Calculated properties

compound  symmetry  case  method  volume [Å³ per atom]  measured
orthorhombic TiW2HfO8  #65  +0.5% strain applied along the [001] axis  PBEsol  11.3  -
cubic CuFeSr2O6  #225  -1.2% strain applied along the [111] axis  CHGNet 0.3.0 (machine-learned potential)  11.7  -
hexagonal FeCo  #187  -  SevenNet-0 (machine-learned potential)  11.3  FeCo (Pm-3m): volume 11.66 Å³/atom (diffraction)
Hg2TeSe  Fmmm  -  PBE  28.6  -
alpha-quartz GeO2  -  -  RPBE  15.2  volume 13.53 Å³/atom (diffraction)
hcp Li  #194  -  PBE  20.1  volume 21.34 Å³/atom (78 K, diffraction)
trigonal AlGaInP3  #156  -  PBE  22.8  -
rutile VO2  -  -  r2SCAN+D3(BJ)-ATM  9.7  volume 9.77 Å³/atom (diffraction)
monoclinic Cu2HfSc  #6  -  PBE  17.4  -
trigonal Sn3S2Se4  #156  -  r2SCAN+D3(BJ)  25.2  -
hexagonal Zn3Ag  #187  (0001) plane strained biaxially by +2.4%  PET-OMAD-S (machine-learned potential)  15.1  -
rhombohedral AuNi  #166  -  PBE  14.7  -
hexagonal SnAuLu  #186  external pressure of 4.5 GPa  PBEsol  21.1  SnAuLu (F-43m) at ambient pressure: volume 23.58 Å³/atom (diffraction)
monoclinic W3Ti  #12  +1% strain applied along the [010] axis  PBEsol  15.6  -
monoclinic Sb4As3I3  #12  -  PBE+D3(BJ)  29.6  -
SrSnNbTiO6  F-43m  -  CHGNet 0.3.0 (machine-learned potential)  13.0  -
MnCo3  P4/mmm  -  PBE  11.6  -
orthorhombic Co2Dy3Ge3  #63  -  PBE  19.1  -
orthorhombic PtIrO4  #65  -1% strain applied along the [100] axis  MACE-MPA-0 (machine-learned potential)  11.1  -
Hf2VN3  P-3m1  +2.4% biaxial strain in the (11-20) plane  r2SCAN  10.9  -
SnGe  F-43m  -  LDA  27.2  -
Ag5CuSn6  P-3m1  -1.5% biaxial strain in the (0001) plane  r2SCAN  21.9  -
cubic AgPdTiSi  #216  -  PBE  15.6  -
rock-salt SnAs  Fm-3m  -  PBE  24.4  -
orthorhombic RhRu5  #25  -  r2SCAN  13.5  -
hexagonal BN  -  +2.4% strain applied along the [11-20] axis  GFN1-xTB (tight binding)  9.3  unstrained BN (P63/mmc): volume 9.04 Å³/atom (diffraction)
tetragonal AlSc2YN4  #139  -  PBEsol  11.4  -
bcc Au  -  -  LDA  16.9  Au (Fm-3m): volume 16.88 Å³/atom (293 K, diffraction)
orthorhombic GaInAsSb  #25  -  r2SCAN  28.7  -
orthorhombic Ni3Pd2PtRu2  #25  -  PBEsol  12.8  -
rhombohedral AlGaIn2O6  #146  +0.75% strain applied along the [0001] axis  MACE-MPA-0 (machine-learned potential)  11.2  -
monoclinic Pb2TeS5  #15  -  MACE-MPA-0 (machine-learned potential)  25.7  -